DFT results

crystal, space group, case, theory, remark, longitudinal sound velocity vl (polycrystalline) [km s⁻¹], aggregate shear-wave velocity VS [km s⁻¹], elastic-constant Debye temperature TD [K], experiment
Sc₄Se₃S, No. 221, -, DFT-PBEsol, -, 5.654, 3.070, 382.0, -
Mo6RuAl, Pm-3, -, DFT-PBEsol, -, 6.267, 3.046, 413.5, -
WNiPd3, Cm, -, DFT-PBEsol, -, 5.216, 2.611, 363.5, -
Ta3NbRu4, Imm2, -, DFT-PBEsol, -, 5.023, 2.125, 287.0, -
intermetallic ScPdNi₄, No. 216, -, SevenNet-0 (machine-learned potential), -, 5.505, 2.400, 343.4, -
intermetallic TiNbMoRu, No. 216, -, SevenNet-l3i5 (machine-learned potential), -, 5.392, 1.988, 266.4, -
Cr5MoSi2, P-4m2, -, DFT-PBEsol, -, 8.045, 4.629, 673.5, -
intermetallic Ru₃CoNi₂, No. 47, -, DFT-PBEsol, -, 6.558, 3.590, 522.2, -
LiNbOsSn, F-43m, -, MACE-MPA-0+D3(BJ) (machine-learned potential), -, 5.376, 2.601, 350.2, -
Ba₄Sr₂Te₅S, No. 8, -, DFT-PBEsol, -, 3.473, 1.977, 194.5, -
intermetallic LiScAuIn, No. 216, -, PET-OMat-S (machine-learned potential), -, 4.157, 2.362, 296.4, -
A15 Nb₃Sb, -, at 2 gigapascals, PET-OMAD-S (machine-learned potential), -, 5.563, 3.038, 386.6, Nb3Sb (Pm-3n) at ambient pressure: Debye temperature 345 K (by calorimetry)
rock-salt ScP, -, -, PET-OMAD-S (machine-learned potential), -, 7.162, 4.150, 522.7, -
CaAgBi, F-43m, -, DFT-PBEsol, -, 3.388, 1.849, 205.0, "CaAgBi (P63mc): Debye temperature 185 K (single crystal, calorimetric, low-temperature Cp/T fit with T^3 and T^5 terms)"
intermetallic CrMn₂Pt, No. 123, -, DFT-PBEsol, doubtful, 5.509, 3.369, 479.7, -
MgHgZn₂Te₃Se, No. 8, -, hybrid DFT (HSE06), -, 3.536, 1.838, 197.1, -
MgHgTeSe, No. 8, -, DFT-PBEsol, -, 3.214, 1.515, 162.7, -
CdZn3Te2Se2, Pmm2, -, DFT-PBEsol, -, 3.837, 1.984, 222.0, -
intermetallic ZrNbAl₃Ga, No. 160, -, hybrid DFT (HSE06), -, 6.863, 4.156, 538.4, -
Sc2Co2MnRuGe4, C222, -, DFT-PBEsol, not the ground state, 5.419, 2.627, 355.1, -
Rb₃Cr₃TeS₅, No. 8, -, DFT-PBEsol, -, 4.603, 2.610, 307.5, -
intermetallic HfRuNiAl, No. 216, -, PET-OMat-S (machine-learned potential), -, 4.787, 2.103, 288.0, -
Pd₈Si₃Ge, No. 107, -, DFT-PBEsol, -, 5.196, 2.401, 330.0, -
Sr7CaP4, R3m, -, rVV10, -, 3.324, 1.809, 174.7, -